Simulation summary

When a sheet of Hf2ZrS3Se3 (+1% uniaxial strain along the shortest lattice vector) is calculated with GGA-PBEsol, the unit-cell edge length a is 3.700 Å, the unit-cell parameter b is 18.97 Å, the average nearest-neighbor distance is 2.567 Å, the thickness between the outermost atoms is 3.182 Å, the shortest center-to-vertex distance in the Hf coordination polyhedron is 2.509 Å and the longest center-to-vertex distance in the Hf coordination polyhedron is 2.666 Å. When GaAlN2 in P3m1 is calculated with GGA-PBE, the unit-cell edge length a is 3.174 Å, the unit-cell edge length c is 15.43 Å, the ρ is 4.615 g/cc and the average nearest-neighbor distance is 1.925 Å. When Pb2HgSe3 in P-3m1 (at p = 3 GPa) is calculated with GGA-PBE, the unit-cell edge length a is 4.247 Å, the unit-cell edge length c is 10.19 Å, the ρ is 8.884 g/cc, the average nearest-neighbor distance is 2.960 Å, the shortest center-to-vertex distance in the Se coordination polyhedron is 2.889 Å and the longest center-to-vertex distance in the Se coordination polyhedron is 3.034 Å. We ran r²SCAN on ordered W0.75Mo0.25O3 in Amm2 and found that its unit-cell edge length a is 5.311 Å, its unit-cell parameter b is 10.62 Å, its unit-cell edge length c is 7.964 Å, its ρ is 6.206 g/cc, its average nearest-neighbor distance is 1.820 Å and its shortest center-to-vertex distance in the O coordination polyhedron is 1.720 Å. When Ba2LaNbS6 in C2/m (biaxially strained by +0.8% in the (001) plane) is calculated with GGA-PBE, the unit-cell edge length a is 12.53 Å, the unit-cell parameter b is 7.281 Å, the unit-cell edge length c is 7.395 Å, the ρ is 4.200 g/cc, the average nearest-neighbor distance is 2.644 Å and the shortest center-to-vertex distance in the S coordination polyhedron is 2.463 Å. We ran GGA-PBEsol on Cd4CuGaO6 in P2/m (at p = 1.5 GPa) and found that its unit-cell edge length a is 5.533 Å, its unit-cell parameter b is 3.252 Å, its unit-cell edge length c is 7.946 Å, its ρ is 7.895 g/cc, its average nearest-neighbor distance is 2.140 Å and its shortest center-to-vertex distance in the Ga coordination polyhedron is 1.917 Å. We ran GGA-PBE on ordered Ge0.5Si0.5O2 in Cmmm (at p = 4 GPa) and found that its unit-cell edge length a is 6.086 Å, its unit-cell parameter b is 6.156 Å, its unit-cell edge length c is 2.793 Å, its ρ is 5.227 g/cc, its average nearest-neighbor distance is 1.815 Å and its shortest center-to-vertex distance in the Si coordination polyhedron is 1.804 Å. We ran GGA-PBE on Ge2SiN4 in R3m (biaxially strained by -1.5% in the (0001) plane) and found that its unit-cell edge length a is 5.670 Å, its unit-cell edge length c is 14.14 Å, its ρ is 5.802 g/cc, its average nearest-neighbor distance is 1.865 Å, its shortest center-to-vertex distance in the Si coordination polyhedron is 1.803 Å and its longest center-to-vertex distance in the Si coordination polyhedron is 1.937 Å. We ran GGA-PBEsol on TiNbCo6 in P4/mmm (uniaxial strain ε = -2% along [001]) and found that its unit-cell edge length a is 3.582 Å, its unit-cell edge length c is 6.949 Å, its ρ is 9.205 g/cc, its average nearest-neighbor distance is 2.484 Å, its shortest center-to-vertex distance in the Ti coordination polyhedron is 2.474 Å and its longest center-to-vertex distance in the Ti coordination polyhedron is 2.533 Å. We ran GGA-PBE on CoBC12P in Ima2 and found that its unit-cell edge length a is 5.843 Å, its unit-cell parameter b is 8.567 Å and its unit-cell edge length c is 9.027 Å. We ran PBE+U on Au2FeVF7 in Imma and found that its unit-cell edge length a is 7.861 Å, its unit-cell parameter b is 10.99 Å and its unit-cell edge length c is 7.556 Å. When FeB-type TiSi in Pnma (+0.5% uniaxial strain along [010]) is calculated with GGA-PBEsol, the unit-cell edge length a is 6.437 Å, the unit-cell parameter b is 3.640 Å, the unit-cell edge length c is 4.961 Å, the ρ is 4.340 g/cc, the average nearest-neighbor distance is 2.470 Å and the shortest center-to-vertex distance in the Si coordination polyhedron is 2.396 Å. In experiments on TiSi (Pnma), a = 6.55, b = 3.64, c = 4.99 Å (published cell of synthetic TiSi, on the paper's own axes). In experiments on unstrained TiSi (orthorhombic, Pnma), the density is 4.32 g/cm³ (theoretical density). When SiTi3Se8 in P-4m2 (at p = 1 GPa) is calculated with LDA, the unit-cell edge length a is 4.314 Å, the unit-cell edge length c is 12.82 Å, the ρ is 5.592 g/cc, the average nearest-neighbor distance is 2.474 Å and the average Si-site bond length (4 nearest neighbors) is 2.476 Å. When Pb2FeSe2Te in P3m1 is calculated with GGA-PBEsol, the unit-cell edge length a is 4.107 Å, the unit-cell edge length c is 10.44 Å, the ρ is 8.230 g/cc and the average nearest-neighbor distance is 2.852 Å. We ran PBE+U on Ba5Fe2V3O14 in P-3m1 and found that its unit-cell edge length a is 5.861 Å and its unit-cell edge length c is 11.97 Å. When ZnGeSn2N4 in I-4 (biaxially strained by -0.8% in the (001) plane) is calculated with GGA-PBEsol, the unit-cell edge length a is 4.918 Å, the unit-cell edge length c is 9.226 Å, the ρ is 6.422 g/cc, the average nearest-neighbor distance is 1.991 Å, the shortest center-to-vertex distance in the Sn coordination polyhedron is 2.109 Å and the longest center-to-vertex distance in the Sn coordination polyhedron is 2.308 Å. When ordered In0.5Ga0.25Al0.25N in P3m1 (biaxially strained by -0.8% in the (0001) plane) is calculated with GGA-PBEsol, the unit-cell edge length a is 3.305 Å, the unit-cell edge length c is 22.00 Å, the ρ is 6.103 g/cc, the average nearest-neighbor distance is 1.976 Å, the shortest center-to-vertex distance in the Ga coordination polyhedron is 1.919 Å and the longest center-to-vertex distance in the Ga coordination polyhedron is 2.005 Å. We ran GGA-PBE on NbW3CrN5 in P3m1 and found that its unit-cell edge length a is 2.868 Å, its unit-cell edge length c is 14.12 Å, its ρ is 12.65 g/cc and its average nearest-neighbor distance is 2.157 Å. We ran LDA on MgZn2S3 in Cm (ordered variant in Imm2) and found that its unit-cell edge length a is 6.621 Å, its unit-cell parameter b is 11.46 Å, its unit-cell edge length c is 3.809 Å, its ρ is 3.527 g/cc and its average nearest-neighbor distance is 2.317 Å. When MnP-type NiSi in Pnma is calculated with GGA-PBE, the unit-cell edge length a is 5.190 Å, the unit-cell parameter b is 3.351 Å, the unit-cell edge length c is 5.623 Å, the ρ is 5.896 g/cc and the average nearest-neighbor distance is 2.288 Å. When it is measured, a = 5.186, b = 3.331 Å (orthorhombic Pnma, Pnma setting, powder XRD, on the paper's own axes) and the density is 5.927 g/cm³ (X-ray). When TiCo2NiSi2 in Pmc2_1 (uniaxial strain ε = +3% along [100]) is calculated with GGA-PBEsol, the unit-cell edge length a is 3.622 Å, the unit-cell parameter b is 7.460 Å, the unit-cell edge length c is 5.108 Å, the ρ is 6.753 g/cc, the average nearest-neighbor distance is 2.345 Å and the shortest center-to-vertex distance in the Ti coordination polyhedron is 2.492 Å. When ScGaP2O8 in P-4 (biaxially strained by -2% in the (001) plane) is calculated with GGA-PBEsol, the unit-cell edge length a is 5.068 Å, the unit-cell edge length c is 7.817 Å, the ρ is 2.520 g/cc, the average nearest-neighbor distance is 1.600 Å, the shortest center-to-vertex distance in the Sc coordination polyhedron is 1.954 Å and the longest center-to-vertex distance in the Sc coordination polyhedron is 1.954 Å. When Ru5Rh in P-3m1 (+2.4% biaxial strain in the (0001) plane) is calculated with GGA-PBE, the unit-cell edge length a is 2.788 Å, the unit-cell edge length c is 25.44 Å, the ρ is 11.79 g/cc, the average nearest-neighbor distance is 2.648 Å, the shortest center-to-vertex distance in the Rh coordination polyhedron is 2.690 Å and the longest center-to-vertex distance in the Rh coordination polyhedron is 2.788 Å. We ran LDA on ordered InP0.25As0.25Sb0.5 in I-4 and found that its unit-cell edge length a is 6.205 Å, its unit-cell edge length c is 12.33 Å, its ρ is 5.658 g/cc and its average nearest-neighbor distance is 2.616 Å.